Calculated properties

Compound; Space group; Case; Functional; Remark; Result; experiment
tetragonal PbSnSeTe; P4/mmm, no. 123; under biaxial strain of +2.4% in the (001) plane; PBE; -; calculated energy band gap 0.00 eV; -
monoclinic HfTiW₂Si₄; Pm, no. 6; -; PET-OMat-S (machine-learned potential); without LO-TO splitting; maximum zone-center phonon frequency (no LO-TO splitting) 444 1/cm; -
cubic PtMn₃; Pm-3m, no. 221; -; PBEsol; not the ground state; magnetization M 0.41 μ_B/atom; -
FePtB2; Amm2; on the lattice of FeNiB2; PBE; -; magnetization M 0.20 μ_B/atom; -
orthorhombic SrAl₂Se₄; Cccm, no. 66; -; HSE06@PBE; -; calculated smallest direct gap 4.010 eV; -
TiGeO4; P21/c; -3% uniaxial strain along [100]; PBEsol; doubtful; static relative permittivity 137.4; -
Ni2NBr; P3m1; -; PET-OMat-S (machine-learned potential); without LO-TO splitting; maximum zone-center phonon frequency (no LO-TO splitting) 678 1/cm; -
rhombohedral magnesium germanium nitride (MgGeN₂); R3m, no. 160; under biaxial strain of -0.75% in the (0001) plane; PBEsol; without LO-TO splitting; maximum zone-center phonon frequency (no LO-TO splitting) 828 1/cm; -
tetragonal ZrNbN₂; P4/mmm, no. 123; -; BLYP; -; "average DOS within approximately ±0.2 eV of the Fermi level 0.456 states/eV per atom; average electron speed at the Fermi level 7.978 10⁵ m/s"; -
SnSe2; -; sheet, on the lattice of SnS2; PBE0@PBE; -; E_vac − E_VBM 6.30 eV; -
IrSe2; P-3m1; +2.4% biaxial strain in the (0001) plane, other dimensions held; SCAN; -; calculated energy band gap 0.00 eV; unstrained IrSe2 (Pnma): optical gap = 1.0 eV (298 K, approximate)
monoclinic Sn₂CdHgTe₄; Cm, no. 8; -; PBE; -; electron band mass 0.20 m₀; -
InGaSe2; R3m; -; PET-OMat-S+D3(BJ) (machine-learned potential); -; frequency of the lowest Γ-point optical mode (negative values denote imaginary frequencies) 42.62 1/cm; -
tetragonal SnMgO₂; P4mm, no. 99; -; r2SCAN; doubtful: it includes the strain energy of another functional's geometry; formation energy from the elements -1.89 eV/atom; -
Sr2AuP; Cmcm; -; PBEsol; -; cell volume per atom 30.1 Å³ per atom; -
ThMoB4; Cmmm; -; PBEsol; -; cell volume per atom 11.1 Å³ per atom; volume = 11.35 Å³/atom (diffraction)
trigonal Hf₃Zr₃Al₆C₁₀; P3m1, no. 156; under 2.5 GPa pressure; PBE; -; average DOS within approximately ±0.4 eV of the Fermi level 0.089 states/eV per atom; -
tetragonal YSc₂InN₄; I-4m2, no. 119; -; PBEsol; -; "hole conductivity effective mass (directional harmonic mean) 0.394 m₀; Hill-averaged shear modulus G_H 125.8 GPa; modulus of elasticity (Hill average) 308.6 GPa; C11 337.7 GPa; C12 109.8 GPa"; -
tetragonal NbCrN₂; P4/mmm, no. 123; under uniaxial strain of +3% in the [100] direction; LDA; -; "average DOS within approximately ±0.2 eV of the Fermi level 0.477 states/eV per atom; average electron speed at the Fermi level 5.664 10⁵ m/s; spin polarization near the Fermi level 3.27 %; largest on-site spin moment 2.030 μ_B"; -
monoclinic Pb₂SeTe; Pm, no. 6; under biaxial strain of -3% in the (010) plane; r2SCAN; -; cell volume per atom 31.0 Å³ per atom; -
orthorhombic Na₂CoGeO₄; Pmn2₁, no. 31; ferromagnetic (001) planes stacked antiferromagnetically; WC; -; magnetization M 0.00 μ_B/atom; -
monoclinic MoWTi₂O₈; Cm, no. 8; -; r2SCAN; -; calculated smallest direct gap 0.863 eV; -
hexagonal Ta₄Rh₃Co₉; P-6m2, no. 187; -; PBE; -; magnetization M 0.00 μ_B/atom; -
trigonal AuGaSe₂; P3m1, no. 156; -; optB88-vdW; -; cell volume per atom 26.6 Å³ per atom; -
trigonal Zn₄As₂S; P3m1, no. 156; -; LDA; -; average DOS within approximately ±0.2 eV of the Fermi level 0.099 states/eV per atom; -
monoclinic Ta₃VO₁₀; Pm, no. 6; -; PBE+U; doubtful; hole conductivity effective mass (directional harmonic mean) 2.531 m₀; -
monoclinic ZrPtSSe₃; Pm, no. 6; -; rev-vdW-DF2; -; cell volume per atom 22.2 Å³ per atom; -
monoclinic TaTiPd₂Si₄; Pm, no. 6; under 10 GPa pressure; r2SCAN; -; cell volume per atom 14.1 Å³ per atom; -
tetragonal CaIn₂Sn; P4/mmm, no. 123; -; AM05; doubtful; average electron speed at the Fermi level 7.588 10⁵ m/s; -
CsGeI2Br; Pmmm; +1.6% biaxial strain in the (001) plane; PBEsol; -; cell volume per atom 38.5 Å³ per atom; -
monoclinic Ni₅MoO₈; C2/m, no. 12; -; PBE+U; -; cell volume per atom 10.8 Å³ per atom; -
monoclinic InAlGa₂O₆; Cm, no. 8; -; r2SCAN; doubtful; cell volume per atom 11.2 Å³ per atom; -